Crystal	Symmetry	System	Theory	Remark	Result	observed
Mo2Cr2CN3	P3m1	-	GGA-PBEsol	-	lattice constant a 2.794 Å; lattice constant c 10.66 Å; density 8.065 g/cm³; mean distance to the nearest neighbour 2.071 Å	-
MnGaBO4	Ccc2	-	PBE+U	-	volume 12.7 Å³ per atom	-
ordered InSb0.2As0.8	I-4m2	-	GFN1-xTB (tight binding)	-	lowest optical phonon at the zone centre (negative if imaginary) -27.46 cm⁻¹	-
tantalum molybdenum telluride TaMoTe4	P-6m2	-	rev-vdW-DF2	-	formation energy -0.27 eV per atom	-
manganese bismuth arsenide Mn4Bi3As	P-6m2	on the lattice of Mn4Sb3As	DFT-LDA	-	density of states at the Fermi level 0.539 states/eV per atom; spin polarisation near the Fermi level -17.44 %; largest spin moment on one atom 3.603 μB	-
magnesium metaniobate	P2/c	-	revPBE	doubtful: it includes the strain energy of another functional's geometry	formation energy -2.52 eV per atom	MgNb2O6 (Pbcn): formation enthalpy = -2576 kJ/mol (powder, DSC heat of reaction of MgO with Nb2O5)
In5GaAl2N8	Cm	-1.2% biaxial strain in the (001) plane	DFT-LDA	-	calculated band gap 0.58 eV	-
cobalt nickel carbide CoNiC2	P4/mmm	-	AM05	-	density of states within about 0.2 eV of the Fermi level 0.734 states/eV per atom; mean Fermi velocity 3.877 10⁵ m/s; spin polarisation near the Fermi level -25.76 %; largest spin moment on one atom 0.727 μB	-